{"formula": "Nb7B4C4", "sg": "Immm", "xc": "r2SCAN", "theoretical energy band gap [eV]": 0.00}
{"formula": "ZnGeP0.75As1.25", "sg": "I-42d, no. 122", "case": "random solid solution", "xc": "HSE06", "theoretical energy band gap [eV]": 1.49}
{"formula": "Mg0.25Zn0.75GeP2", "sg": "I-42d, no. 122", "case": "random solid solution", "xc": "HSE06", "theoretical energy band gap [eV]": 1.97}
{"formula": "Li2PoBr6", "sg": "P-31m", "xc": "r²SCAN+rVV10", "theoretical energy band gap [eV]": 3.06}
{"formula": "LaFe0.75V0.25O3", "sg": "Pnma, no. 62", "case": "random solid solution", "xc": "HSE06", "theoretical energy band gap [eV]": 2.19}
{"formula": "HgTe0.881S0.119", "sg": "P3221, no. 154", "case": "random solid solution", "xc": "HSE06", "theoretical energy band gap [eV]": 1.07}
{"formula": "ZnSnP0.75Sb1.25", "sg": "I-42d, no. 122", "case": "random solid solution", "xc": "HSE06", "theoretical energy band gap [eV]": 0.47}
{"formula": "LaDyO3", "sg": "Ia-3, no. 206", "case": "random solid solution", "xc": "HSE06", "remark": "4f levels left out", "theoretical energy band gap [eV]": 5.08}
{"formula": "Pb2HCl5", "sg": "Cmcm, no. 63", "xc": "r²SCAN+rVV10", "theoretical energy band gap [eV]": 3.59}
{"formula": "LaOS", "sg": "Cmce, no. 64", "xc": "r2SCAN", "theoretical energy band gap [eV]": 1.83, "observed": "optical gap = 2.56 eV (the onset of absorption within the sulphur pairs, at an unstated temperature, by diffuse reflectance, on a powder)"}
{"formula": "PdS0.75Se0.25", "sg": "P42/m, no. 84", "case": "random solid solution", "xc": "HSE06", "theoretical energy band gap [eV]": 0.64}
{"formula": "Ti0.238Pt0.762Se2", "sg": "P-3m1, no. 164", "case": "random solid solution", "xc": "HSE06", "theoretical energy band gap [eV]": 0.70}
{"formula": "MgMo0.25W0.75O4", "sg": "P2/c, no. 13", "case": "random solid solution", "xc": "HSE06", "theoretical energy band gap [eV]": 4.35}
{"formula": "aluminium selenide", "sg": "P3m1, no. 156", "xc": "r²SCAN+rVV10", "theoretical energy band gap [eV]": 1.77, "observed": "Al2Se3 (wurtzite, P63mc): band gap = 3.1 eV (298 K)"}
{"formula": "CuAl0.1Sc0.9O2", "sg": "P63/mmc", "case": "random alloy", "xc": "HSE06", "theoretical energy band gap [eV]": 3.64}
{"formula": "In0.7Sc1.3Ge2O7", "sg": "C2/m, no. 12", "case": "random solid solution", "xc": "HSE06", "remark": "The cell didn't keep the structure that is given, since the atoms of one kind of site moved 0.09 Å together, so its values are those of a distorted form", "theoretical energy band gap [eV]": 5.09}
{"formula": "Ta2V0.5Fe0.5O6", "sg": "P42/mnm, no. 136", "case": "random solid solution", "xc": "HSE06", "theoretical energy band gap [eV]": 1.60}
{"formula": "YScO3", "sg": "Ia-3, no. 206", "case": "random solid solution", "xc": "HSE06", "theoretical energy band gap [eV]": 5.82, "observed": "YScO3 (phase not stated): band gap = 5.8 eV (film, co-sputtered on Ge)"}
{"formula": "AgIn0.1Ga0.9O2", "sg": "R-3m, no. 166", "case": "random solid solution", "xc": "HSE06", "theoretical energy band gap [eV]": 1.96}
{"formula": "Mg0.125Zn0.875Al2O4", "sg": "Fd-3m, no. 227", "case": "random solid solution", "xc": "HSE06", "theoretical energy band gap [eV]": 6.10}
{"formula": "Sr4Hf0.286Ti2.714O10", "sg": "I4/mmm", "case": "random alloy", "xc": "HSE06", "theoretical energy band gap [eV]": 3.41}
{"formula": "alpha-zinc orthovanadate", "xc": "r2SCAN", "theoretical energy band gap [eV]": 3.06, "observed": "band gap = 2.96 eV (powder, UV-vis absorption edge with integrating sphere)"}
{"formula": "germanium phosphide", "sg": "P-3m1, no. 164", "xc": "r²SCAN+rVV10", "theoretical energy band gap [eV]": 0.00, "observed": "GeP (C2/m): band gap = 0.9 eV"}
{"formula": "Ge0.722Si2.278N4", "sg": "P63/m", "case": "random alloy", "xc": "HSE06", "theoretical energy band gap [eV]": 5.44}
{"formula": "ZnO0.036Se0.964", "sg": "F-43m, no. 216", "case": "random solid solution", "xc": "HSE06", "theoretical energy band gap [eV]": 2.17}
{"formula": "ZrSe2.25Te0.75", "sg": "P21/m, no. 11", "case": "random solid solution", "xc": "HSE06", "theoretical energy band gap [eV]": 0.65}
{"formula": "CdGe0.125Si0.875P2", "sg": "I-42d", "case": "random alloy", "xc": "HSE06", "theoretical energy band gap [eV]": 2.00}
{"formula": "La0.5Dy1.5O3", "sg": "Ia-3", "case": "random alloy", "xc": "HSE06", "remark": "4f levels left out", "theoretical energy band gap [eV]": 5.22}
{"formula": "CdTe0.75Se0.25", "sg": "P63mc, no. 186", "case": "random solid solution", "xc": "HSE06", "theoretical energy band gap [eV]": 1.49}
{"formula": "CsLiCN2", "sg": "P2/c, no. 13", "xc": "r2SCAN", "theoretical energy band gap [eV]": 3.39}
{"formula": "CrF4", "sg": "C2/c", "xc": "r²SCAN+U+rVV10", "theoretical energy band gap [eV]": 1.32}
{"formula": "Bi0.75Lu0.25VO4", "sg": "I41/amd, no. 141", "case": "random solid solution", "xc": "HSE06", "theoretical energy band gap [eV]": 3.99}